First-principles data

Substitutional Si on the P site in ordered GaP0.25As0.75 (space group Amm2) (1 in 4) was studied in PBE, where its calculated largest energy gap near the Fermi level equals 0.451 eV and its calculated energy of the lowest unoccupied state relative to the highest occupied state equals 0.000 eV. As measured, GaP0.25As0.75 (alloy, F-43m) has a band gap of 1.72 eV (film, photoluminescence).
Within PBE, a neutral Y-on-Sc antisite in Y2ScInN4 (space group I-4m2) (32-atom cell) is found to have a calculated largest energy gap near the Fermi level of 0.858 eV and a calculated energy of the lowest unoccupied state relative to the highest occupied state of 0.858 eV.
Within PBEsol, substitutional N on the O site (site 2 of 3) in B-tantalum(V) oxide (space group C2/c) (10% N) is found to have a calculated largest energy gap near the Fermi level of 2.151 eV and a calculated energy of the lowest unoccupied state relative to the highest occupied state of 0.000 eV. Experimentally, undoped Ta2O5 (phase not stated) has a band gap of 3.85 eV (crystalline).
Cd substituting for Ga (site 1 of 3) in InGa3N4 (space group P3m1) (1 in 12) was studied in PBEsol, where its calculated largest energy gap near the Fermi level equals 0.580 eV and its calculated energy of the lowest unoccupied state relative to the highest occupied state equals 0.000 eV. Experiment gives InGa3N4 (alloy, P63mc) a band gap of 2.55 eV (film, 105 nm, 295 K, optical transmission).
Within GFN1-xTB (tight binding), substitutional As on the Se site (next to 3 Mo) in MoWS2Se2 (space group P3m1) (1 in 8) is found to have a calculated largest energy gap near the Fermi level of 1.076 eV and a calculated energy of the lowest unoccupied state relative to the highest occupied state of 0.000 eV. As measured, MoWS2Se2 (alloy, P63/mmc) has an optical gap of 1.74 eV (nanostructure, UV-Vis absorbance).
Within PBEsol, a neutral N vacancy (site 3 of 8) in Ge5SiN8 (space group Pm) (28-atom cell) (remark: doubtful) is found to have a calculated largest energy gap near the Fermi level of 0.735 eV.
Within HSE06, a neutral Sc antisite on the In site in Sc2InAlN4 (space group P2/m) (32-atom cell) is found to have a calculated largest energy gap near the Fermi level of 2.353 eV and a calculated energy of the lowest unoccupied state relative to the highest occupied state of 2.353 eV.
A neutral missing S atom in 2H-tungsten disulphide (24-atom cell) was studied in PBE0@PBE (remark: doubtful: the step to a band edge, which was taken from another method's bands, may not hold here), where its calculated largest energy gap near the Fermi level equals 1.635 eV and its calculated energy of the lowest unoccupied state relative to the highest occupied state equals 1.635 eV. Experiment gives WS2 (layered van der Waals crystal, P63/mmc) a band gap of 1.4 eV (300 K, ionic liquid-gated ambipolar transistor transfer curves).